W₆Ta (C2/m), -1.2% biaxial strain in the (001) plane by CHGNet 0.3.0 (machine-learned potential) => elastic strain energy 2.777 meV/atom, average in-plane normal stress (+ tensile, − compressive) -2.205 GPa
layered CoLiO₂ by MACE-MPA-0 (machine-learned potential) => second-order elastic constant C44 37.23 GPa, ν_VRH 0.313, polycrystalline longitudinal elastic wave velocity v_l 6.916 km/s, transverse acoustic velocity v_T in polycrystalline form 3.605 km/s, Θ_D (elastic) 588.5 K [measured: Poisson's ratio 0.24 (pulse-echo ultrasound), longitudinal speed of sound 6.96 km/s (roughly, at 95% of full density, by pulse-echo ultrasound, on a textured polycrystal), transverse speed of sound 4.09 km/s (roughly, at 95% of full density, by pulse-echo ultrasound, on a textured polycrystal)]